Relaxed structures from a DFT study of Al on Ce's site in CeO2 (Fm-3m)

They can include metastable forms and reference structures, such as a clean host or a free molecule. Learned potentials proposed many of the starting structures, and made any amorphous part.

A periodic cell (AlCe19O40, charge -1), relaxed in r2SCAN with forces of up to 0.12 eV/Å left:
60
Lattice="-2.7188 5.4377 8.1565 8.1565 5.4377 2.7188 -8.1565 5.4377 -2.7188" pbc="T T T"
O -7.057 6.505 -1.626
O -4.159 6.832 -1.34
Ce -2.689 2.692 0.023
Ce -5.455 5.405 -0.034
Ce 0.001 5.438 0
Ce -2.71 8.182 -0.028
O -1.087 9.81 1.097
O -4.083 4.045 1.318
O -6.777 6.829 1.265
O -1.358 6.938 1.335
O 1.333 3.94 1.359
O 4.006 4.121 1.397
O -1.352 4.203 1.372
O 1.371 6.674 1.353
O -4.082 6.778 1.401
O -3.982 9.486 1.38
O 1.568 9.289 1.558
Ce -0.029 2.696 2.712
Ce 2.71 5.421 2.731
Ce -2.73 5.458 2.709
Ce -5.436 8.157 2.72
Ce 0.024 8.186 2.69
Ce -2.683 10.91 2.701
O -1.392 6.758 4.007
O -1.377 9.484 3.995
O 1.403 4.099 4.083
O 1.32 6.833 4.082
O 4.009 6.751 4.063
O -6.891 9.485 4.059
O -4.12 9.538 4.074
O -4.037 12.27 4.075
O -1.341 4.045 4.161
O -4.097 6.829 4.174
O 1.344 9.565 4.151
O -1.324 12.195 4.152
O 6.602 7.024 4.285
O -9.785 9.805 4.343
Ce -2.688 8.133 5.446
Ce 2.719 8.157 5.439
Ce -5.426 10.858 5.427
Ce 0.012 10.894 5.449
Ce -0.032 5.473 5.456
Ce -2.741 13.623 5.469
O -1.165 7.02 6.594
O 4.097 9.564 6.726
O 1.43 6.752 6.814
O -4.051 9.377 6.799
O 1.366 9.483 6.839
O -6.722 9.559 6.762
O -1.364 9.638 6.785
O -4.089 12.111 6.806
O 1.365 12.216 6.756
O -1.359 12.373 6.823
O -3.817 6.504 7.067
Ce -0.029 8.129 8.134
Al -2.715 5.441 8.155
Ce 2.738 10.843 8.191
Ce -0.007 13.619 8.187
O 3.871 9.289 9.32
O 1.441 12.27 9.498
